At the r²SCAN level, SrCa [Pmma] shows a mean atomic volume of 49.8 Å^3/atom. According to GGA-PBE, PbFCl-type barium hydride chloride has a mean atomic volume of 23.7 Å^3/atom. Experimentally, it has a volume of 23.29 Å³/atom (diffraction). According to MACE-MPA-0 (machine-learned potential), Sr3CaZn2N4 [Amm2] has a mean atomic volume of 18.7 Å^3/atom. At the GGA-PBEsol level, MgAu [R3̄m] shows a mean atomic volume of 17.2 Å^3/atom. In experiments on MgAu (Pm-3m), the volume is 17.31 Å³/atom (diffraction). At the GFN1-xTB (tight binding) level, AlGa₃AsP₃ [R3m] shows a mean atomic volume of 22.4 Å^3/atom. According to PW91, Zr₃WRu₂Si₃ [Amm2] has a mean atomic volume of 16.3 Å^3/atom. According to LDA, NbW [Cmmm] has a mean atomic volume of 16.2 Å^3/atom. At the PET-MAD-S 1.6 (machine-learned potential) level, Ta₂VSi₆ [C222] shows a mean atomic volume of 13.7 Å^3/atom.